Simulation summary

Calculations on RuIrGe (space group P$\bar{6}$2m, #189) with r2SCAN yield a density of electronic states g(E) within roughly 0.2 eV on either side of the Fermi level of 1.007 states/eV per atom. Calculations on In$_{3}$GaAs$_{4}$ (space group P2/m, #10) (at 1.5 GPa) with HSE06 yield a theoretical bandgap energy of 0.00 eV. In experiments on In3GaAs4 (alloy, F-43m) at ambient pressure, the band gap is 0.57 eV (13 K, photoluminescence). With SevenNet-l3i5 (machine-learned potential), we obtain for Na2PdS2 (space group Cmc21) a lowest q = 0 optical phonon frequency ν$_{opt}$ (minus sign if imaginary) of 26.01 cm^-1. Calculations on bromine (Br) (space group R$\bar{3}$m, #166) with B3LYP yield a theoretical bandgap energy of 2.44 eV.